{"formula": "Co7 Fe2 Pt3", "sg": "Cm", "case": "-3% biaxial strain in the (001) plane", "xc": "HSE12s", "remark": "doubtful: the run may have ended in a false, metastable or unconverged electronic or spin state", "net magnetic moment [μB/atom]": 1.84}
{"formula": "Co2 Hf1 Sn1", "sg": "P42/mmc", "case": "spins ferromagnetic", "xc": "DFT (PBEsol)", "remark": "doubtful", "net magnetic moment [μB/atom]": 0.30, "expt.": "Co2 Hf1 Sn1 (Fm-3m): saturation moment per atom 0.3925 μB"}
{"formula": "Al1 Co1 Pt4 Ru2", "sg": "P4/mmm", "xc": "HSE06 hybrid DFT", "remark": "not the ground state", "net magnetic moment [μB/atom]": 0.67}
{"formula": "Au2 Sn1 U1", "sg": "R-3m", "xc": "DFT-LDA", "net magnetic moment [μB/atom]": 0.00}
{"formula": "Au3 Co3 Fe1", "sg": "Cm", "case": "+3% uniaxial strain along [100]", "xc": "r2SCAN meta-GGA", "net magnetic moment [μB/atom]": 1.27}
{"formula": "potassium cobalt fluoride (KCoF3)", "sg": "P4/mmm", "case": "+1.5% uniaxial strain along [001], other dimensions held", "xc": "DFT (PBEsol)", "net magnetic moment [μB/atom]": 0.00}
{"formula": "Cr2 N4 Ti1 V1", "sg": "Pmmm", "case": "at 6 GPa", "xc": "TASK", "net magnetic moment [μB/atom]": 0.93}
{"formula": "Fe2 Mn2 Ni3 Pd1", "sg": "C2/m", "xc": "HSE06 hybrid DFT", "net magnetic moment [μB/atom]": 0.02}
{"formula": "O8 V1 W3", "sg": "Immm", "case": "-1.2% uniaxial strain along [001]", "xc": "r2SCAN meta-GGA", "net magnetic moment [μB/atom]": 0.07}
{"formula": "VCu6In", "sg": "P4/mmm", "case": "on the lattice of VPd6In", "xc": "optB88-vdW", "net magnetic moment [μB/atom]": 0.32}
{"formula": "Ce2 Cu1 O4", "sg": "I4/mmm", "xc": "DFT (PBEsol)", "net magnetic moment [μB/atom]": 0.19}
{"formula": "Fe2 Ru1 Sc3 Si3", "sg": "Amm2", "case": "-2.4% biaxial strain in the (001) plane", "xc": "DFT (PBEsol)", "net magnetic moment [μB/atom]": 0.05}
{"formula": "Co1 O2 S2 Sr2 Zn1", "sg": "P3m1", "xc": "optB88-vdW", "net magnetic moment [μB/atom]": 0.38}
{"formula": "perovskite yttrium chromite", "case": "+1.6% uniaxial strain along [100]", "xc": "WC", "remark": "not the ground state", "net magnetic moment [μB/atom]": 0.60}
{"formula": "Nb2FeNi9", "sg": "P4/mmm", "case": "on the lattice of Zr2FeNi9", "xc": "HISS", "net magnetic moment [μB/atom]": 0.59}
{"formula": "Fe3Al", "sg": "Fm-3m", "case": "-3.6% uniaxial strain along [111]", "xc": "DFT (PBEsol)", "net magnetic moment [μB/atom]": 1.40, "expt.": "unstrained Fe3Al (Fm-3m): saturation moment per atom 1.3 μB"}
{"formula": "VFe3", "sg": "Pm-3m", "xc": "DFT (PBEsol)", "remark": "doubtful", "net magnetic moment [μB/atom]": 0.67}
{"formula": "Al1 Co4 Ge1 Mn2", "sg": "P4/mmm", "case": "+3% uniaxial strain along [001], other dimensions held", "xc": "DFT-LDA", "net magnetic moment [μB/atom]": 1.13}
{"formula": "F6 Mg1 Mn1 Rb2", "sg": "P4/mmm", "xc": "rSCAN", "remark": "not the ground state", "net magnetic moment [μB/atom]": 0.50}
{"formula": "fct CoPt", "case": "+1.5% biaxial strain in the (001) plane", "xc": "DFT (PBEsol)", "net magnetic moment [μB/atom]": 1.13, "expt.": "unstrained CoPt (P4/mmm): net moment 1.2 μB/atom"}
{"formula": "Co4 Ni3 Pt1", "sg": "Pmm2", "xc": "AM05", "net magnetic moment [μB/atom]": 1.12}
{"formula": "Al3 Co4 Nb2", "sg": "P-3m1", "xc": "DFT-LDA", "net magnetic moment [μB/atom]": 0.15}
{"formula": "N3 V1 Zr2", "sg": "Immm", "case": "+1% uniaxial strain along [100]", "xc": "r2SCAN meta-GGA", "net magnetic moment [μB/atom]": 0.34}
{"formula": "Au3 Mn1", "sg": "Pm-3m", "xc": "LDA+SOC", "remark": "not the ground state", "net magnetic moment [μB/atom]": 1.07}
{"formula": "Mn3Si", "sg": "Fm-3m", "xc": "r2SCAN meta-GGA", "net magnetic moment [μB/atom]": 1.77}
{"formula": "U3As4", "sg": "I-43d", "xc": "HSEsol", "net magnetic moment [μB/atom]": 0.86, "expt.": "saturation moment per atom 0.784 μB (Th3P4 type)"}
{"formula": "Al1 Co2 Ta1", "sg": "Fm-3m", "case": "+2% biaxial strain in the (110) plane", "xc": "r2SCAN meta-GGA", "net magnetic moment [μB/atom]": 0.50, "expt.": "unstrained Al1 Co2 Ta1 (L2_1, Fm-3m): saturation moment per atom 0.375 μB"}
{"formula": "Co2 Fe1 Zn1", "sg": "Fm-3m", "xc": "r2SCAN+SOC", "net magnetic moment [μB/atom]": 1.38}
{"formula": "Br3 Rb1 Ti1", "sg": "P63/mmc", "case": "-0.8% biaxial strain in the (11-20) plane", "xc": "DFT (PBEsol)", "net magnetic moment [μB/atom]": 0.27}
{"formula": "S4 Te2 V1 Zr2", "sg": "Cm", "case": "+3% shear strain between [010] and [001]", "xc": "rev-vdW-DF2", "net magnetic moment [μB/atom]": 0.14}
{"formula": "Cr1 Mn1 Pt6", "sg": "P4/mmm", "xc": "HLE17", "net magnetic moment [μB/atom]": 1.10}
{"formula": "Ni1 O4 V1", "sg": "P2/c", "case": "on the lattice of FeVO4", "xc": "BLYP", "net magnetic moment [μB/atom]": 0.17}